Calculated properties

## MgMoN₂ (P6̄m2, hexagonal)
HSE06 hybrid DFT results
computed band gap E_g: 0.75 eV

## AgNa₃S₂Se₆Y₄ (P2/m, monoclinic)
r2SCAN meta-GGA results
magnetic moment: 0.00 μB/atom

## Ni₂RhV₅ (P4̄m2, tetragonal)
r2SCAN meta-GGA results
crystal density: 7.86 g/cm3
decomposition energy (negative if stable): 28 meV per atom
cohesive energy of the solid: 5.02 eV atom⁻¹
DOS(E_F): 0.87 per eV per atom

## Mg3ZnS4 (Pmn21)
r2SCAN meta-GGA results
average volume per atom: 21.8 Å³ per atom

## Ag₅AlS₄ (I4̄, tetragonal)
r2SCAN meta-GGA results
bulk modulus K: 59 GPa

## ordered MgSe₀.₇₅S₀.₂₅ (P6̄m2, hexagonal)
r2SCAN+rVV10 results
G-modulus: 41 GPa
E: 102 GPa

## As₃Cs₂Na₃SeW (P2₁/c, monoclinic)
r2SCAN meta-GGA results
magnetic moment: 0.00 μB/atom

## triple perovskite Ba₃CoO₉Ta₂
r2SCAN meta-GGA results
average volume per atom: 13.7 Å³ per atom

## B₃Na₂Si (R3̄m, rhombohedral)
r2SCAN+rVV10, with faces that a learned potential relaxed and DFT didn't results
formation energy of a 5 nm nanoparticle from MLIP-relaxed slabs (no DFT relaxation): 0.016 eV atom⁻¹

## zircon-type O₄ScV
HSE06 hybrid DFT results
computed band gap E_g: 4.17 eV
experimental value: optical gap 3.49 eV (77 K, lowest band of the luminescence excitation spectrum)

## Ca3Sc2Si3O12 (Ia-3d)
r2SCAN+U ΔSCF results
Stokes shift energy of trivalent cerium: 0.31 eV

## As₂LaNa₃(011̄2) (P3̄m1, trigonal)
r2SCAN meta-GGA results
surface formation energy: 0.50 J/m^2

## Si₃Ti₂Zr₃(010) (Pnma, orthorhombic)
r2SCAN meta-GGA results
surface formation energy: 1.91 J/m^2

## chalcopyrite-type GeP₂Zn
HSE06 with spin-orbit coupling results
computed band gap E_g: 1.87 eV
experimental value: band gap 2.0 eV (single crystal, absorption edge and electroreflectance)

## Ni₃PdSi₄(011) (P2₁/m, monoclinic), spin polarization neglected
r2SCAN meta-GGA results
surface formation energy: 1.71 J/m^2

## Ag₇AsHgO₈STe₂ (P2₁, monoclinic), compare: mixture
BEEF-vdW against the same mixture relaxed again results
remark: relaxed again to a volume 8% larger than its try's
reaction energy for formation from competing phases with the BEEF-vdW functional: 72 meV per atom